Computed values

δ′-NNb / SCAN / atomic volume 10.6 Å³ per atom [experiment: volume 10.55 Å³/atom (diffraction)]
BGa$_3$In$_2$N$_6$ [No. 25] / DFT (PBEsol) / atomic volume 11.5 Å³ per atom
SnSi4C5 [Imm2] / DFT (r2SCAN) / atomic volume 11.3 Å³ per atom
MoV [No. 221] / rSCAN / atomic volume 14.3 Å³ per atom
ordered CuGaS$_{0.5}$Te$_{1.5}$ [No. 5] / DFT (r2SCAN) / atomic volume 24.9 Å³ per atom
Mg2PtPd [P4/mmm] / DFT (r2SCAN) / atomic volume 15.5 Å³ per atom
CSi$_5$ [No. 119], biaxially strained by +0.75% in the (001) plane / DFT (r2SCAN) / atomic volume 16.6 Å³ per atom
eta-AuSn$_4$ [No. 68], biaxially strained by -0.8% in the (010) plane / HISS+SOC / atomic volume 24.7 Å³ per atom [experiment: unstrained AuSn4 (Aea2): volume 24.84 Å³/atom (diffraction)]
ordered Ga$_{0.5}$Al$_{0.5}$Te [No. 187] / r2SCAN+D3(BJ) / atomic volume 30.9 Å³ per atom
CO$_3$Sr [No. 160] / DFT (LDA) / atomic volume 11.9 Å³ per atom [experiment: CO3Sr (Pnma): volume 12.76 Å³/atom (diffraction)]
CdSe$_2$Sn [No. 123] / DFT (r2SCAN) / atomic volume 25.0 Å³ per atom
RhRuVZn [No. 216] / DFT (r2SCAN) / atomic volume 13.2 Å³ per atom
Cl$_6$PbRbSb [No. 149] / DFT (r2SCAN) / atomic volume 35.7 Å³ per atom
Co3IrSb4Te4 [R3] / DFT (PBEsol) / atomic volume 20.2 Å³ per atom
AlAsGa$_2$P$_2$ [No. 8], -0.8% strain applied along the [100] axis / GFN1-xTB (tight binding) / atomic volume 22.3 Å³ per atom
Br$_2$F$_4$Rb$_2$S [No. 139] / vdW-DF3-opt2 / atomic volume 24.2 Å³ per atom
CNb$_2$Sb MAX phase / HISS / atomic volume 15.5 Å³ per atom
anti-rutile NTi$_2$, +1.5% strain applied along the [110] axis / r2SCAN-L / atomic volume 12.4 Å³ per atom [experiment: unstrained NTi2 (P42/mnm): volume 12.37 Å³/atom (diffraction)]
Al$_2$O$_3$ [No. 160], biaxially strained by -1.5% in the (0001) plane / DFT (PBEsol) / atomic volume 9.0 Å³ per atom [experiment: unstrained Al2O3 (R-3c): volume 8.49 Å³/atom (diffraction)]
Sb$_2$ScY [No. 166] / DFT (PBEsol) / atomic volume 26.4 Å³ per atom
BaGeS2 [Pm] / DFT (PBEsol) / atomic volume 25.2 Å³ per atom
InGa4PAs4 [R3m], at 2 GPa / GFN1-xTB (tight binding) / atomic volume 23.2 Å³ per atom
GeMgO$_6$Sc$_2$ [No. 164], biaxially strained by -0.8% in the (0001) plane / DFT (LDA) / atomic volume 11.3 Å³ per atom
Hf$_2$S$_4$Se$_4$SnTi [No. 12] / rVV10 (remark: doubtful: it relaxed to a cell whose proportions differ from the given one's by over 8%) / atomic volume 23.6 Å³ per atom
AlBiGaP [No. 156] / PET-OMat-S (machine-learned potential) / atomic volume 26.6 Å³ per atom
ordered Cd$_{0.25}$Hg$_{0.25}$Zn$_{0.5}$O [No. 160] / r2SCAN+D3(BJ)-ATM / atomic volume 14.0 Å³ per atom
Ga2At3 [I41/amd], +0.75% biaxial strain in the (110) plane / hybrid DFT (HSE06) / atomic volume 38.0 Å³ per atom
cubic CdCl$_3$Cs, biaxially strained by +3% in the (001) plane / PBEsol+D3 / atomic volume 28.9 Å³ per atom [experiment: unstrained CdCl3Cs (Pm-3m): volume 28.12 Å³/atom (diffraction)]
ZrPdGa [Cm] / HISS / atomic volume 17.0 Å³ per atom
MgZn$_5$ [No. 155] / DFT (PBEsol) / atomic volume 15.0 Å³ per atom
CNTi$_2$ [No. 164] / DFT (r2SCAN) / atomic volume 9.8 Å³ per atom
CuGeHf [No. 194] / hybrid DFT (HSE06) / atomic volume 16.0 Å³ per atom